Computed values

r2SCAN+rVV10 predicts that Cs2PaF6 (No. 164) has a calculated bandgap energy of 1.85 eV.
As measured, ZnMoO4 (P2/c) has an optical gap of 3.17 eV (at an unstated temperature, by optical absorption, on a powder of microcrystals). r2SCANh predicts that beta-zinc molybdate has a calculated bandgap energy of 3.40 eV.
HSE06 hybrid DFT gives LaBiV2O8 (No. 119) a calculated bandgap energy of 4.57 eV.
G0W0 with spin-orbit coupling predicts that Al2BiAs (No. 122) has a calculated bandgap energy of 1.33 eV.